Calculated properties

Task: estimate the r²SCAN+rVV10 result for trigonal CoHfS3 in No. 156.
Answer: volume 20.5 Å³/atom

Task: estimate the r²SCAN result for orthorhombic Be7BP3 in No. 17.
Answer: volume 11.2 Å³/atom

Task: estimate the r²SCAN result for Ba3YInSb4 in P63mc.
Answer: volume 36.8 Å³/atom

Task: estimate the r²SCAN+rVV10 result for orthorhombic Y4O5 in No. 24.
Answer: volume 16.6 Å³/atom

Task: estimate the r²SCAN result for orthorhombic KNaBa2CrRu2TaO12 in No. 67.
Answer: volume 12.3 Å³/atom

Task: estimate the r²SCAN+rVV10 result for trigonal MgAs2O6 in No. 162.
Answer: volume 9.9 Å³/atom

Q: What does r²SCAN give for monoclinic Ca4SnO5 in No. 14?
A: The volume is 15.8 Å³/atom.

Q: What does r²SCAN give for hexagonal Li3N in No. 191?
A: The volume is 10.9 Å³/atom.
In the lab, it shows a volume of 11.36 Å³/atom (diffraction).

Task: estimate the r²SCAN result for rhombohedral CdCoS2 in No. 160.
Answer: volume 21.6 Å³/atom

Q: What does r²SCAN give for Ba3RhAs3 in C2/m (no spin)?
A: The volume is 31.2 Å³/atom.

Q: What does r²SCAN give for cubic ordered Ba1.5Sr0.5TaMoO6 in No. 224?
A: The volume is 13.6 Å³/atom.

Task: estimate the r²SCAN result for orthorhombic Ca3Sb in No. 63.
Answer: volume 34.7 Å³/atom